First-principles data

- Hf3TiN3 [R3m]: DFT (PBEsol) calculated band gap 0.00 eV
- ScAgGa [P-6m2], under uniaxial strain of +1.5% in the [1-100] direction, other dimensions fixed: HISS calculated band gap 0.00 eV
- Cs2SnHgI6 [R-3]: TASK calculated band gap 0.00 eV
- Bi4Te3S3 [Pmn21]: DSH calculated band gap 1.20 eV; vs experiment: Bi2Te1.5S1.5 (alloy, R-3m): band gap 0.2 eV (ARPES at 10-80 K)
- GaBP2 [P-4m2], -1.6% uniaxial strain along [100]: evGW@r²SCAN calculated band gap 1.29 eV
- Rb3AuBr2 [Immm]: GW (G₀W₀@HSE06) calculated band gap 5.80 eV
- Ag2ScGaSSe3 [P1]: hybrid DFT (HSE06) calculated band gap 2.51 eV
- CsLaS2 [R-3m], constrained to the CsErS2 lattice: hybrid DFT (HSE06) calculated band gap 3.00 eV
- Ta3Ti3Ge2Si [P-62m], constrained to the Zr3Ti3Ge2Si lattice: DFT-LDA calculated band gap 0.00 eV
- Li2Mg2TlGaO6 [C2]: DD-r²SCANH calculated band gap 4.31 eV
- Rb2Ra2SO2 [C2/m]: hybrid DFT (HSE06) calculated band gap 1.95 eV
- PtNi5 [P-6m2], constrained to the CoNi5 lattice: DFT-LDA calculated band gap 0.00 eV
- O [P3_221]: HSE06+D3 calculated band gap 6.60 eV
- Ga4N2PAs [P3m1]: hybrid DFT (HSE06) calculated band gap 0.00 eV
- B3P2Sb [Imm2]: vdW-DF-C09 calculated band gap 0.58 eV
- Na2Ag2TiSe4 [C222]: DD-r²SCANH+SOC calculated band gap 2.42 eV
- Li3As [Pm-3n], constrained to the Li3P lattice: M06-HF calculated band gap 5.68 eV
- YAlO3 [R3c], constrained to the BiAlO3 lattice: hybrid DFT (HSE06) calculated band gap 6.82 eV
- LuScIn2 [P4/mmm]: r²SCAN+SOC calculated band gap 0.00 eV
- Cd3Hg2S5 [R3m], uniaxially strained by -3% along [0001]: CAM-B3LYP calculated band gap 3.62 eV
- LiLa2CuO2S2 [P-4m2], +1.6% biaxial strain in the (100) plane: r²SCAN+D4 calculated band gap 2.32 eV
- CdTiN2 [R-3m]: DFT (PBEsol) calculated band gap 0.78 eV
- AlSiTe3 [P-31m], constrained to the InSiTe3 lattice: HISS+SOC calculated band gap 1.82 eV
- cubic AlSb: N12-SX calculated band gap 1.85 eV; vs experiment: band gap 1.6 eV (zincblende, 0 K)